Pb$_{6}$Sn$_{2}$TeS$_{3}$Se$_{4}$ (Cm); GW (G₀W₀@r2SCAN); computed electronic band gap: 0.6 eV
strontium lead germanide (Sr$_{2}$PbGe$_{2}$) (Cmmm), (100) surface, film 6.0 angstroms in thickness; r2SCAN+rVV10; computed electronic band gap: 0.0 eV
SnSSe (F$\bar{4}$3m), (001) surface, film 10.6 angstroms in thickness; mTASK; computed electronic band gap: 1.3 eV [lab value: SnSSe (alloy, P-3m1): band gap = 1.59 eV (nanostructure, diffuse reflectance)]
Ge$_{5}$Si (P$\bar{6}$2m), (10$\bar{1}$0) surface, 11.9 Å slab, dangling bonds saturated with H; TM (remark: doubtful: the run may have ended in a false, metastable or unconverged electronic or spin state); computed electronic band gap: 0.8 eV
rock-salt GaN (Fm-3m), (110) surface, 13.4 Å film; EV93 (remark: doubtful: the gap is so narrow that the bands may be crossed or inverted); computed electronic band gap: 0.1 eV [lab value: bulk GaN (P63mc): band gap = 3.39 eV (300 K)]
scandium titanium arsenide (Sc$_{5}$TiAs$_{6}$) (C2/m); hybrid DFT (HSE06); computed electronic band gap: 0.0 eV
Cu$_{2}$ZnSiS$_{3}$Te (Cm); hybrid DFT (HSE06); computed electronic band gap: 1.9 eV
intermetallic CoPt$_{4}$Ni$_{4}$ (I4/mmm); HISS; computed electronic band gap: 0.0 eV
Fe3Co4, (001) film, about 10 Å thick ({100} on the underlying cubic axes); vdW-DF-cx+SOC; computed electronic band gap: 0.0 eV
EuNiSi2 (Cmcm), (001) surface, 4.0 Å film; hybrid DFT (HSE06) (remark: not the ground state); computed electronic band gap: 0.0 eV
strontium magnesium carbide (Sr$_{3}$MgC$_{8}$) (Cm); DFT (r2SCAN); computed electronic band gap: 2.7 eV
ruthenium indium oxide (RuInO$_{4}$), film with its surfaces parallel to the (001) planes, thickness t ≈ 8 Å (ordered-cell indices); DFT (PBEsol) (remark: not the ground state); computed electronic band gap: 0.0 eV